Al2ZnPt3 (space group P4/mmm) | DFT-r2SCAN | stiffness matrix element C11 271 GPa | stiffness matrix element C12 154 GPa | stiffness matrix element C13 177 GPa | stiffness matrix element C33 238 GPa | stiffness matrix element C44 75.9 GPa | stiffness matrix element C66 64.8 GPa
Zr2PS2 (space group R-3m) | r2SCAN+rVV10 | stiffness matrix element C11 166 GPa | stiffness matrix element C12 42.9 GPa | stiffness matrix element C13 16.7 GPa | stiffness matrix element C33 56.8 GPa | stiffness matrix element C44 14.7 GPa | stiffness matrix element C14 -5.5 GPa
C12H24N10O8Zn (space group P-1) | r2SCAN+rVV10 | stiffness matrix element C45 3.0 GPa | stiffness matrix element C46 0.0 GPa | stiffness matrix element C56 2.2 GPa
La4Sr (space group I4/mmm) | DFT-r2SCAN | stiffness matrix element C11 44.5 GPa | stiffness matrix element C12 0.9 GPa | stiffness matrix element C13 14.9 GPa | stiffness matrix element C33 33.9 GPa | stiffness matrix element C44 17.3 GPa | stiffness matrix element C66 6.6 GPa
Ta2YN4 (space group Cmcm) | DFT-r2SCAN | stiffness matrix element C44 168 GPa | stiffness matrix element C55 146 GPa | stiffness matrix element C66 202 GPa
Zn2Pd3Sr (space group P6/mmm) | DFT-r2SCAN | stiffness matrix element C11 159 GPa | stiffness matrix element C12 60.5 GPa | stiffness matrix element C13 77.1 GPa | stiffness matrix element C33 199 GPa | stiffness matrix element C44 47.0 GPa
C4H4BrCsN2O3 (space group P21/c) | r2SCAN+rVV10 | stiffness matrix element C46 -1.7 GPa
Bi2MnGaO6 (space group P1) | r2SCAN+U | stiffness matrix element C45 -0.7 GPa | stiffness matrix element C46 4.1 GPa | stiffness matrix element C56 5.0 GPa
InBi (space group Immm) | r2SCAN+rVV10 | stiffness matrix element C44 28.0 GPa | stiffness matrix element C55 17.3 GPa | stiffness matrix element C66 13.7 GPa
Ba2TeF2 (space group I4/mmm) | r2SCAN+rVV10 | stiffness matrix element C11 88.0 GPa | stiffness matrix element C12 19.8 GPa | stiffness matrix element C13 31.0 GPa | stiffness matrix element C33 64.6 GPa | stiffness matrix element C44 21.5 GPa | stiffness matrix element C66 19.3 GPa
zinc-blende ZnS | DFT-r2SCAN | stiffness matrix element C11 107 GPa | stiffness matrix element C12 64.1 GPa | stiffness matrix element C44 50.1 GPa [expt.: C11 = 104.6 GPa (single crystal, 300 K), C12 = 62.7 GPa (zinc blende), C44 = 46.13 GPa (sphalerite, 298 K)]
NdPS (space group Pnma) | DFT-r2SCAN | stiffness matrix element C11 166 GPa | stiffness matrix element C12 19.9 GPa | stiffness matrix element C13 48.3 GPa | stiffness matrix element C22 193 GPa | stiffness matrix element C23 40.1 GPa | stiffness matrix element C33 144 GPa
Rb2Rh(NO3)5·H2O (space group P-1) | DFT-r2SCAN | stiffness matrix element C45 -1.0 GPa | stiffness matrix element C46 -0.7 GPa | stiffness matrix element C56 1.5 GPa
MnSeF (space group P3m1) | r2SCAN+rVV10 | stiffness matrix element C11 99.8 GPa | stiffness matrix element C12 53.7 GPa | stiffness matrix element C13 18.1 GPa | stiffness matrix element C33 32.9 GPa | stiffness matrix element C44 6.4 GPa | stiffness matrix element C14 -1.1 GPa
Er6Ni2Ga (space group Immm) | DFT-r2SCAN | stiffness matrix element C44 32.2 GPa | stiffness matrix element C55 24.2 GPa | stiffness matrix element C66 29.8 GPa
cubic Rb2GeF6 (space group Fm-3m) | DFT-r2SCAN | stiffness matrix element C11 31.9 GPa | stiffness matrix element C12 15.0 GPa | stiffness matrix element C44 9.4 GPa